Computed values

When a (100) film of Hf2Pd (about 8 Å thick, with Ag for the outermost Pd) is calculated with PBEsol, the D(E) averaged from about 0.2 eV below to about 0.2 eV above E_F is 1.000 states/eV per atom.
When the neutral S vacancy (V_S) (next to 1 Nb and 2 W) in a sheet of niobium tungsten sulfide NbW2S6 (27-atom supercell, referenced to the pure elements) is calculated with MACE-MPA-0 (machine-learned potential), the formation energy E_f is 2.8 eV.
When the neutral Si vacancy (V_Si) (site 1 of 6) in Si2CGe in Cm, monoclinic (supercell size: 36 atoms) is calculated with PBEsol, the largest host-atom relaxation distance is 1.005 Å.
When Ni substituting for Pd (13-fold site) in IrCoPd2As2 in Pmn21 (25% Ni) is calculated with PBEsol, the D(E) averaged from about 0.4 eV below to about 0.4 eV above E_F is 0.481 states/eV per atom.
When a sheet of BAs in P6_3/mmc, hexagonal (3-layer stack) is calculated with rev-vdW-DF2, the electron affinity χ is 5.1 eV.
When the tin germanide SnGe in F-43m, cubic is calculated with MS2, the D(E) averaged from about 0.4 eV below to about 0.4 eV above E_F is 0.044 states/eV per atom.
When the (11-20) surface of GaAl2As3 in P3m1 (8.0 Å film) is calculated with PBEsol, the electron affinity χ is 4.3 eV.
We ran PBE on a (11-20)-oriented LiGeSi surface in R3m, rhombohedral (film thickness 9.7 Å) and found that its mean nearest-neighbour (NN) spacing is 2.507 Å, its geometric slab thickness excluding atomic radii is 8.250 Å and its shortest interatomic contact is 2.368 Å.
We ran HSE06@PBE on the neutral Ge vacancy (V_Ge) in Ge2N2O in Cm, monoclinic (supercell size: 30 atoms) (remark: doubtful) and found that its theoretical max. energy gap near E_F is 1.763 eV.
When PdInSn2 intermetallic in P-3m1, trigonal is calculated with PET-OMat-S (machine-learned potential), the atomic volume is 25 Å³/atom.
We ran PBE on the (11-20) surface plane of BiPd intermetallic in P6_3/mmc, hexagonal (film thickness 4.3 Å) and found that its mean nearest-neighbour (NN) spacing is 2.713 Å, its geometric slab thickness excluding atomic radii is 2.678 Å and its shortest interatomic contact is 2.713 Å.
When a (0001)-oriented rhombohedral LaOF surface (film thickness 13.4 Å) is calculated with PBEsol+D3(BJ), the theoretical band gap is 4.1 eV.
We ran PBEsol on the neutral Os vacancy (V_Os) in B20 OsSi (32-atom simulation cell, Si-rich chemical potentials) and found that its formation energy E_f is -0.1 eV.
We ran MACE-MPA-0 (machine-learned potential) on Cd incorporated on the Sb sublattice (Cd_Sb) in platinum bismuth antimonide Pt2Bi3Sb in R-3, rhombohedral (1 out of 4) and found that its energy of substitution is 0.8 eV.
When a neutral C-on-Si antisite defect (C_Si) (site 9 of 9) in GeSi9C4 in Cm, monoclinic (42-atom supercell, referenced to the pure elements) is calculated with PBEsol, the formation energy E_f is 0.8 eV.
We ran PBE on ZnAl2O4 spinel in Fd-3m and found that its ω_max(Γ) of the simulation cell is 738.4 cm⁻¹.
We ran revPBE on a neutral interstitial O atom (O_i) in Ti2CN in R-3m, rhombohedral (28-atom supercell, referenced to the pure elements) (remark: doubtful: it includes the strain energy of another functional's geometry) and found that its formation energy E_f is 2.0 eV.
When a sheet of As2Se3 in C2/m, monoclinic (2-layer stack) is calculated with LDA, the ionization potential is 5.3 eV.
When Pb substituting for Ga (site 2 of 3) in InGa3O6 in Cm (16.7% Pb) is calculated with PBE (remark: doubtful), the net μ_spin per cell is 0.371 Bohr magnetons and the highest spin moment of any atom is 0.087 Bohr magnetons.
We ran PBEsol on a (001)-oriented NaBH4 surface in P4_2/nmc, tetragonal (film thickness 8.7 Å) and found that its ionization potential is 6.7 eV.
When the (11-20) surface plane of hafnium titanium nitride HfTiN2 in P-6m2, hexagonal (film thickness 4.5 Å) is calculated with PBEsol, the surface energy per unit area is 2.9 J m⁻².
When a (110)-oriented zincblende GaN surface in F-43m, cubic (film thickness 4.8 Å) is calculated with PBE, the surface energy per unit area is 1.8 J m⁻².
We ran PBE on the indium gallium aluminum nitride In3Ga3Al2N8 in Cm, monoclinic and found that its a is 22.51 Å, its b is 3.319 Å and its unit-cell parameter c is 5.766 Å.
We ran PBE on the (100) surface plane of CoNiAl2 intermetallic in I4/mmm, tetragonal (film thickness 6.1 Å) and found that its D(E) averaged from about 0.2 eV below to about 0.2 eV above E_F is 0.608 states/eV per atom and its highest spin moment of any atom is 0.001 Bohr magnetons.
When the indium aluminum phosphide In2AlP3 in P3m1, trigonal is calculated with HSE06, the theoretical max. energy gap near E_F is 1.880 eV and the theoretical HOMO-LUMO gap is 1.880 eV.
We ran r²SCAN+D3(BJ) on a sheet of 1T-VS2 in P-3m1 (4 layers) and found that its D(E) averaged from about 0.2 eV below to about 0.2 eV above E_F is 0.731 states/eV per atom.
When A15 Nb3Sn is calculated with PET-OMat-S (machine-learned potential), the atomic volume is 19 Å³/atom. In the lab, it shows a volume of 18.64 Å³/atom (diffraction).
We ran vdW-DF-C09 on the (0001) surface of C40 NbSi2 in P6422 (6.6 Å film) (remark: doubtful: it includes the strain energy of another functional's geometry) and found that its surface energy per unit area is 2.7 J m⁻².
When a neutral La vacancy in La2BiO2 in I4/mmm (25-atom cell) is calculated with r2SCAN, the average displacement of first-nearest-neighbor atoms away from the defect site is 0.197 Å and the largest host-atom relaxation distance is 0.756 Å.
We ran r2SCAN on a (11-20)-oriented MgCdSSe surface in P3m1, trigonal (film thickness 6.3 Å) and found that its theoretical band gap is 2.9 eV.
We ran r²SCAN+D3(BJ) on As incorporated on the S sublattice (As_S) in NbMoSSe3 in P3m1, trigonal (1 out of 4) and found that its D(E) averaged from about 0.4 eV below to about 0.4 eV above E_F is 0.341 states/eV per atom.
We ran PBEsol on Ti3Co3SiGe2 in P-6, hexagonal and found that its D(E) averaged from about 0.4 eV below to about 0.4 eV above E_F is 0.744 states/eV per atom.